{"formula": "CdSnBi2", "sg": "Fm-3m", "xc": "PET-MAD-S 1.6 (machine-learned potential)", "lowest optical phonon at the zone centre (negative if imaginary) [cm⁻¹]": 50.70}
{"formula": "Zn2TiO4", "sg": "P4322", "case": "+0.75% biaxial strain in the (001) plane", "xc": "HSE06", "lattice constant a [Å]": 6.059, "lattice constant c [Å]": 8.336, "density [g/cm³]": 5.266, "mean distance to the nearest neighbour [Å]": 1.955, "shortest distance from Zn to its first shell of neighbours [Å]": 1.990, "longest distance from Zn to its first shell of neighbours [Å]": 2.175, "measured": "unstrained Zn2TiO4 (P4322): a = 6.007, c = 8.415 Å (powder XRD); unstrained Zn2TiO4 (spinel, Fd-3m): density = 5.12 g/cm³"}
{"formula": "Pb3FeNb2O9", "sg": "P-3m1", "xc": "PBEsol", "net moment [μB per atom]": 0.27}
{"formula": "Mg2ZrTiNi4Bi4", "sg": "I-4", "xc": "r2SCAN", "energy of formation [eV per atom]": -0.37}
{"formula": "Ag2SiS3", "sg": "P21/c", "xc": "GW (G0W0@r²SCAN)", "computed band gap [eV]": 2.50}
{"formula": "AuSnSb", "sg": "F-43m", "xc": "PBEsol", "mean Fermi velocity [10⁵ m/s]": 6.884, "shear modulus (Hill average) [GPa]": 11.29, "Young's modulus (Hill average) [GPa]": 32.35, "elastic constant C11 [GPa]": 112.2, "elastic constant C12 [GPa]": 63.62, "elastic constant C44 [GPa]": 6.38}
{"formula": "H8NC3Cl", "sg": "P21/c", "case": "+2.4% uniaxial strain along [010], other dimensions held", "xc": "r²SCAN+D3(BJ)-ATM", "static permittivity": 4.1}
{"formula": "ScInPbCl6", "sg": "P312", "xc": "SevenNet-l3i5 (machine-learned potential)", "remark": "without LO-TO splitting", "top optical phonon [cm⁻¹]": 241}